At the MACE-MPA-0 (machine-learned potential) level, MnFeSi<sub>4</sub> (space group No. 123) shows a volume per atom of 12.9 Å³/atom.
According to DFT (r2SCAN), FeRh2Al3 (space group P4/mmm) has a volume per atom of 12.6 Å³/atom.
At the BEEF-vdW level, RhSeBr (space group No. 156) shows a volume per atom of 24.9 Å³/atom.
At the DFT (r2SCAN) level, Bi<sub>2</sub>WO<sub>6</sub> (space group No. 41) ((100) biaxial strain, ε = +2%) shows a volume per atom of 14.4 Å³/atom. When unstrained Bi2WO6 (Pca21) is measured, the volume is 13.53 Å³/atom (296 K, diffraction).
At the r2SCAN+rVV10 level, Zr<sub>3</sub>Mo<sub>5</sub> (space group No. 229) shows a volume per atom of 17.5 Å³/atom.
According to vdW-DF2, TiReSe2Te2 (space group C2/m) has a volume per atom of 27.0 Å³/atom.
At the DFT-PBEsol level, SrTlO<sub>6</sub>Cl (space group No. 149) shows a volume per atom of 13.7 Å³/atom.
At the SevenNet-0 (machine-learned potential) level, TiAlSe<sub>3</sub> (space group No. 62) shows a volume per atom of 20.4 Å³/atom.
At the DFT (r2SCAN) level, Fe<sub>2</sub>InS<sub>2</sub> (space group No. 139) shows a volume per atom of 17.2 Å³/atom.
According to PET-OMat-S (machine-learned potential), CoAg6Cu5 (space group Immm) has a volume per atom of 14.8 Å³/atom.
According to DFT (r2SCAN), Mg3ZnS2Se2 (space group P3m1) has a volume per atom of 23.5 Å³/atom.
At the DFT-PBEsol level, Ba<sub>2</sub>FePtO<sub>6</sub> (space group No. 225) ((110) biaxial strain, ε = +0.8%) shows a volume per atom of 12.7 Å³/atom.
According to DFT-PBEsol, Cu5PtNi2 (space group I4/mmm) has a volume per atom of 11.6 Å³/atom.
At the SevenNet-0 (machine-learned potential) level, RbTlSc<sub>2</sub>Se<sub>4</sub> (space group No. 187) shows a volume per atom of 27.4 Å³/atom.
At the DFT (r2SCAN) level, Li<sub>2</sub>HgGeS<sub>2</sub>Se<sub>2</sub> (space group No. 42) shows a volume per atom of 22.9 Å³/atom.
According to N12, ZrRhAu (space group No. 107) has a volume per atom of 17.3 Å³/atom.
According to DFT-PBEsol, Ba<sub>2</sub>PrRuO<sub>6</sub> (space group No. 123) (P4/mmm ordering, 67% unlike pairs) has a volume per atom of 14.5 Å³/atom.
According to DFT-PBEsol, CuFeBr<sub>2</sub>I<sub>2</sub> (space group No. 1) has a volume per atom of 31.3 Å³/atom.
According to DFT (r2SCAN), LaTa<sub>2</sub>Ge<sub>2</sub> (space group No. 139) ((100) biaxial strain, ε = +0.75%) has a volume per atom of 20.8 Å³/atom.
According to EAM (force field), TiW2Mo4Al (space group R-3m) (R-3m order with 50% unlike pairs) has a volume per atom of 16.2 Å³/atom.
At the MACE-MPA-0 (machine-learned potential) level, Ni<sub>3</sub>Pb (space group No. 221) shows a volume per atom of 13.8 Å³/atom.
According to DFT-PBEsol, rhodochrosite (MnCO₃) (space group R3̄c, No. 167) (uniaxial strain ε = +2% along [0001]) has a volume per atom of 10.1 Å³/atom. Experimentally, unstrained MnCO3 (R-3c) has a volume of 10.29 Å³/atom (295 K, diffraction).
At the PET-OMat-S+D3(BJ) (machine-learned potential) level, C14H14Cl2N2O4Pt (space group C2/c) (at 4.5 GPa) shows a volume per atom of 9.0 Å³/atom. In the lab, C14H14Cl2N2O4Pt (C2/c) at ambient pressure shows a volume of 10.99 Å³/atom (150 K, diffraction).
According to SevenNet-l3i5 (machine-learned potential), LuVPO (space group Pmma) has a volume per atom of 16.4 Å³/atom.